Simulation summary

cubic zirconium carbide was studied in GGA-PBE, where its lattice parameter a equals 4.710 angstrom, its ρ equals 6.561 g/cm^3 and its ⟨d_NN⟩ equals 2.355 angstrom. As measured, it has a = 4.683 Å (NaCl type, 296 K) and a density of 6.7 g/cm³ (theoretical density).

Within r²SCAN, La3TiAl2O9 (space group Cmmm) is found to have a lattice parameter a of 5.408 angstrom, a length of lattice vector b of 16.27 angstrom, a lattice constant c of 3.864 angstrom, a ρ of 6.472 g/cm^3 and a ⟨d_NN⟩ of 2.041 angstrom.

Within GGA-PBE, NiCu2Zn (space group P4/mmm) is found to have a lattice parameter a of 3.605 angstrom, a lattice constant c of 3.710 angstrom, a ρ of 8.650 g/cm^3 and a ⟨d_NN⟩ of 2.549 angstrom. In experiments on it, a = 3.635, c = 3.635 Å (diffraction).

Si2CO6 (space group #5) was studied in DFT-LDA, where its lattice parameter a equals 7.472 angstrom, its length of lattice vector b equals 4.802 angstrom, its lattice constant c equals 5.044 angstrom, its ρ equals 3.013 g/cm^3, its ⟨d_NN⟩ equals 1.479 angstrom and its cell angle beta (conventional cell) equals 91.25 degrees.

Within GGA-PBEsol, Nb2AsP (space group #44) (+1.5% axial strain in the [010] direction) is found to have a lattice parameter a of 3.337 angstrom, a length of lattice vector b of 3.454 angstrom, a lattice constant c of 11.38 angstrom, a ρ of 7.383 g/cm^3, a ⟨d_NN⟩ of 2.543 angstrom and a min. Nb–1NN distance of 2.512 angstrom.

Within GGA-PBEsol, MgZn3S4 (space group #156) (-3.6% axial strain in the [0001] direction) is found to have a lattice parameter a of 3.873 angstrom, a lattice constant c of 12.15 angstrom, a ρ of 3.670 g/cm^3, a ⟨d_NN⟩ of 2.316 angstrom, a min. Mg–1NN distance of 2.375 angstrom and a d_max from Mg to its first coordination shell of 2.414 angstrom.

Within PBE+U, Cu2NiMn3O8 (space group R-3m) is found to have a lattice parameter a of 5.964 angstrom and a lattice constant c of 14.54 angstrom.

Within GGA-PBEsol, Cu5AuSn2 (space group #38) is found to have a lattice parameter a of 4.281 angstrom, a length of lattice vector b of 5.696 angstrom, a lattice constant c of 9.682 angstrom, a ρ of 10.58 g/cm^3, a ⟨d_NN⟩ of 2.631 angstrom and a min. Cu–1NN distance of 2.571 angstrom.

GeScSbSe2Te2 (space group I-4m2) was studied in r²SCAN, where its lattice parameter a equals 5.769 angstrom, its lattice constant c equals 11.80 angstrom, its ρ equals 5.517 g/cm^3, its ⟨d_NN⟩ equals 2.828 angstrom, its min. Se–1NN distance equals 2.748 angstrom and its d_max from Se to its first coordination shell equals 2.891 angstrom.

Sn5S3Te2 (space group #139) was studied in DFT-LDA, where its lattice parameter a equals 4.211 angstrom, its lattice constant c equals 29.49 angstrom, its ρ equals 6.001 g/cm^3 and its ⟨d_NN⟩ equals 2.834 angstrom.

Within GGA-PBEsol, Co2PtAl (space group #47) (+1.6% isotropic strain within the (100) plane) is found to have a lattice parameter a of 2.630 angstrom, a length of lattice vector b of 3.653 angstrom, a lattice constant c of 5.213 angstrom, a ρ of 11.27 g/cm^3, a ⟨d_NN⟩ of 2.543 angstrom and a min. Co–1NN distance of 2.496 angstrom.

tetradymite-type Sb2SeTe2 (+1% isotropic strain within the (0001) plane) was studied in PBE+D3(BJ), where its lattice parameter a equals 4.230 angstrom, its lattice constant c equals 28.98 angstrom, its ρ equals 6.409 g/cm^3, its ⟨d_NN⟩ equals 2.996 angstrom, its min. Sb–1NN distance equals 2.995 angstrom and its d_max from Sb to its first coordination shell equals 3.003 angstrom. Experimentally, unstrained Sb2SeTe2 (tetradymite type, R-3m) has a = 4.188, c = 29.937 Å.

MoTaAs3 (space group C2/m) was studied in GGA-PBE, where its lattice parameter a equals 13.49 angstrom, its length of lattice vector b equals 3.340 angstrom, its lattice constant c equals 9.773 angstrom, its ρ equals 9.093 g/cm^3, its ⟨d_NN⟩ equals 2.562 angstrom and its cell angle beta (conventional cell) equals 123.7 degrees.

Within GGA-PBE, Pd2Ni3 (space group #139) is found to have a lattice parameter a of 2.675 angstrom, a lattice constant c of 17.83 angstrom, a ρ of 10.12 g/cm^3 and a ⟨d_NN⟩ of 2.528 angstrom.

Ge2As2Te5 (space group #164) (+2% isotropic strain within the (0001) plane) was studied in rev-vdW-DF2, where its lattice parameter a equals 4.232 angstrom, its lattice constant c equals 16.31 angstrom, its ρ equals 6.124 g/cm^3, its ⟨d_NN⟩ equals 2.939 angstrom, its min. Ge–1NN distance equals 2.982 angstrom and its d_max from Ge to its first coordination shell equals 3.006 angstrom. As measured, unstrained Ge2As2Te5 (trigonal, P-3m1) has a = 4.084, c = 17.01 Å and a density of 6.3 g/cm³ (X-ray density).

Y3Sc2Al2N7 (space group #160) (-1% isotropic strain within the (0001) plane) was studied in GGA-PBE, where its lattice parameter a equals 3.218 angstrom, its lattice constant c equals 55.40 angstrom, its ρ equals 5.100 g/cm^3, its ⟨d_NN⟩ equals 2.253 angstrom, its min. Y–1NN distance equals 2.358 angstrom and its d_max from Y to its first coordination shell equals 2.369 angstrom.

Within r²SCAN, NaCuH2S2 (space group #49) (-1% isotropic strain within the (010) plane) is found to have a lattice parameter a of 4.639 angstrom, a length of lattice vector b of 6.612 angstrom, a lattice constant c of 6.314 angstrom, a ρ of 2.618 g/cm^3, a ⟨d_NN⟩ of 1.758 angstrom and a min. S–1NN distance of 1.353 angstrom.

Within GGA-PBE, YLuTa2O8 (space group #3) (-3% axial strain in the [100] direction) is found to have a lattice parameter a of 4.948 angstrom, a length of lattice vector b of 5.813 angstrom, a lattice constant c of 5.321 angstrom, a ρ of 8.195 g/cm^3, a ⟨d_NN⟩ of 1.983 angstrom and a min. O–1NN distance of 1.894 angstrom.

H2MnFeO4 (space group Pmc21) was studied in r²SCAN, where its lattice parameter a equals 3.050 angstrom, its length of lattice vector b equals 4.536 angstrom, its lattice constant c equals 9.750 angstrom, its ρ equals 4.353 g/cm^3, its ⟨d_NN⟩ equals 1.396 angstrom and its min. O–1NN distance equals 0.991 angstrom.

scandium pyrogermanate (space group #227) (+0.8% isotropic strain within the (111) plane) was studied in GGA-PBEsol, where its lattice parameter a equals 9.653 angstrom, its ρ equals 5.128 g/cm^3, its ⟨d_NN⟩ equals 1.939 angstrom, its min. Ge–1NN distance equals 1.876 angstrom, its d_max from Ge to its first coordination shell equals 1.896 angstrom and its (111) out-of-plane strain equals -0.618 %.

Within GGA-PBEsol, 4H-silicon carbide (-0.5% axial strain in the [0001] direction) is found to have a lattice parameter a of 3.079 angstrom, a lattice constant c of 10.02 angstrom, a ρ of 3.236 g/cm^3, a ⟨d_NN⟩ of 1.883 angstrom, a min. Si–1NN distance of 1.882 angstrom and a d_max from Si to its first coordination shell of 1.888 angstrom. In the lab, unstrained SiC (4H, P63mc) shows a = 3.073, c = 10.053 Å (300 K, X-ray diffraction) and a density of 3.2 g/cm³.

Li2MnF4 (space group Cmmm) (+1% biaxial strain in the (001) plane) was studied in GGA-PBEsol, where its lattice parameter a equals 5.794 angstrom, its length of lattice vector b equals 8.685 angstrom, its lattice constant c equals 3.146 angstrom, its ρ equals 3.038 g/cm^3, its ⟨d_NN⟩ equals 1.898 angstrom and its min. Li–1NN distance equals 1.842 angstrom.

Within GGA-PBEsol, Y2Sc2GaN5 (space group R3m) (-2% biaxial strain in the (0001) plane) is found to have a lattice parameter a of 3.197 angstrom, a lattice constant c of 39.63 angstrom, a ρ of 5.787 g/cm^3, a ⟨d_NN⟩ of 2.243 angstrom, a min. N–1NN distance of 2.173 angstrom and a d_max from N to its first coordination shell of 2.356 angstrom.

Within r²SCAN, TaTi3Si4 (space group #47) (pressurized to 3 GPa) is found to have a lattice parameter a of 3.558 angstrom, a length of lattice vector b of 4.322 angstrom, a lattice constant c of 7.536 angstrom, a ρ of 6.260 g/cm^3, a ⟨d_NN⟩ of 2.584 angstrom and a min. Ta–1NN distance of 2.616 angstrom.

Within PBE+D3(BJ), arsenic selenide (space group #12) (+1% isotropic strain within the (100) plane) is found to have a lattice parameter a of 13.18 angstrom, a length of lattice vector b of 3.785 angstrom, a lattice constant c of 9.373 angstrom, a ρ of 5.530 g/cm^3, a ⟨d_NN⟩ of 2.533 angstrom and a min. Se–1NN distance of 2.457 angstrom. As measured, As2Se3 (C2/m) has a = 13.37, b = 3.73, c = 9.31 Å (powder, diffraction, on the paper's own axes). As measured, unstrained As2Se3 (amorphous, glass) has a density of 4.64 g/cm³.

Within PBE+D3(BJ), MoTeSe (space group #160) (+1% isotropic strain within the (0001) plane) is found to have a lattice parameter a of 3.422 angstrom, a lattice constant c of 19.46 angstrom, a ρ of 7.635 g/cm^3, a ⟨d_NN⟩ of 2.600 angstrom, a min. Se–1NN distance of 2.544 angstrom and a d_max from Se to its first coordination shell of 2.544 angstrom.

Within GGA-PBEsol, GeSi2 (space group #8) is found to have a lattice parameter a of 20.22 angstrom, a length of lattice vector b of 3.895 angstrom, a lattice constant c of 6.739 angstrom, a ρ of 3.419 g/cm^3, a ⟨d_NN⟩ of 2.370 angstrom and a cell angle beta (conventional cell) of 109.4 degrees.

PbHgTe2 (space group #166) (pressurized to 1 GPa) was studied in r²SCAN, where its lattice parameter a equals 4.451 angstrom, its lattice constant c equals 21.53 angstrom, its ρ equals 8.942 g/cm^3 and its ⟨d_NN⟩ equals 3.105 angstrom.

cubic ruthenium diselenide was studied in PBE+D3(BJ), where its lattice parameter a equals 5.935 angstrom, its ρ equals 8.228 g/cm^3, its ⟨d_NN⟩ equals 2.468 angstrom and its shortest distance between ruthenium and a neighbouring atom equals 2.468 angstrom. Experiment gives it a = 5.92 Å (C2 (pyrite type)) and a density of 8.25 g/cm³ (pyrite).

Within GGA-PBE, Ni2SeS (space group #187) is found to have a lattice parameter a of 3.570 angstrom, a lattice constant c of 5.240 angstrom, a ρ of 6.560 g/cm^3, a ⟨d_NN⟩ of 2.428 angstrom, a min. S–1NN distance of 2.414 angstrom and a d_max from S to its first coordination shell of 2.414 angstrom.

Within GGA-PBEsol, CaSrZr2O6 (space group #123) (pressurized to 15 GPa) is found to have a lattice parameter a of 4.013 angstrom, a lattice constant c of 8.025 angstrom, a ρ of 5.219 g/cm^3, a ⟨d_NN⟩ of 2.167 angstrom, a min. O–1NN distance of 1.991 angstrom and a d_max from O to its first coordination shell of 2.021 angstrom.

ZrVN2 (space group #47) was studied in GGA-PBE, where its lattice parameter a equals 3.126 angstrom, its length of lattice vector b equals 3.158 angstrom, its lattice constant c equals 4.410 angstrom, its ρ equals 6.492 g/cm^3, its ⟨d_NN⟩ equals 2.205 angstrom and its min. Zr–1NN distance equals 2.205 angstrom.